Simulation summary

Experimentally, AlAs (F-43m) has a volume of 22.67 Å³/atom (diffraction). Calculations on aluminium arsenide in C2/m, no. 12 with PBE yield a volume per atom of 24.5 Å³ per atom.
Calculations on the (010) surface of orthorhombic MgSiN2 in Pna21 (6.5 Å film) with LAK yield an electron affinity (EA) of 2.52 eV.
With Stillinger-Weber (force field), we obtain for ordered Cd0.25Zn0.75S0.75Te0.25 in Cm, no. 8 a volume per atom of 23.3 Å³ per atom.
Calculations on the (11-20) facet of CuPt-type In0.5Al0.5P (8.0 Å film) with HSE03 yield a VBM depth below vacuum of 5.86 eV.